Simulation summary

| Compound | Space group | Case | Functional | Remark | Result | measured |
|---|---|---|---|---|---|---|
| Al2AsSb | P3m1 | - | DFT (PBE) | - | lowest zone-center optical phonon frequency (negative if imaginary) 58.09 cm^-1 | - |
| Ge2 Pb1 Te3 | #164 | (0001) plane strained biaxially by -0.5% | PET-MAD-S 1.6 (machine-learned potential) | - | V/N 29.3 Å^3/atom | - |
| Ge1 O2 Sn1 | #129 | - | DFT-LDA | - | V/N 14.9 Å^3/atom | - |
| rhenium hexachloride | #148 | uniaxial strain ∥ [0001]: -3% | rev-vdW-DF2 | - | electronic DOS in a window of about ±0.2 eV centered on the Fermi energy 0.610 states/eV per atom; electron spin polarization in an energy window around EF 67.67 %; maximum spin magnetic moment on a single atom 0.774 μB; elastic strain energy 3.130 meV/atom; tension-positive uniaxial stress -1.302 GPa | - |
| ZrV4N5 | Immm | +2.4% uniaxial strain along [100] | GFN1-xTB (tight binding) | - | elastic strain energy 3.566 meV/atom; tension-positive uniaxial stress 6.542 GPa | - |
| Fe16 Nb6 Si7 | #225 | - | DFT (PBE) | - | theoretical band gap on the k-point mesh, which may exceed the true gap (0 if below 0.1 eV) 0.00 eV | - |
| cobalt niobate | #136 | - | MACE-MPA-0 (machine-learned potential) | - | V/N 11.9 Å^3/atom | CoNb2O6 (Pbcn): volume = 11.32 Å³/atom (diffraction) |
| Hf1 O8 Ti1 Zr2 | #82 | (110) plane strained biaxially by +0.5% | SevenNet-l3i5 (machine-learned potential) | - | elastic strain energy -0.486 meV/atom; average in-plane stress (σxx + σyy)/2 (tensile > 0) -0.866 GPa | - |
| Al3 As2 P1 | #44 | - | GFN1-xTB (tight binding) | - | lowest zone-center optical phonon frequency (negative if imaginary) 67.69 cm^-1 | - |
| Ge1 Sn1 | #166 | (0001) plane strained biaxially by +3% | DFT-LDA | - | V/N 28.7 Å^3/atom | - |
| Li1 Na1 Se1 | #216 | - | DFT (PBE) | without LO-TO splitting | highest phonon wavenumber at q = 0 (without LO–TO splitting) 235 cm^-1 | - |
| Au1 O6 Sc1 Zr2 | #25 | - | DFT (PBEsol) | - | directionally averaged hole effective mass (harmonic mean) 1.764 mₑ | - |